Computed values

Experimentally, unstrained HfO2 (P21/c) has a volume of 11.53 Å³/atom (diffraction). With PET-OMAD-S (machine-learned potential), we obtain for HfO2 (Pca21) (+0.75% biaxial strain in the (001) plane) a mean atomic volume of 11.0 A^3/atom.
As measured, unstrained Si2N2O (Cmc21) has a volume of 11.81 Å³/atom (diffraction). With MACE-MPA-0 (machine-learned potential), we obtain for sinoite (Si2N2O) (+1% (100) biaxial strain) a mean atomic volume of 12.4 A^3/atom.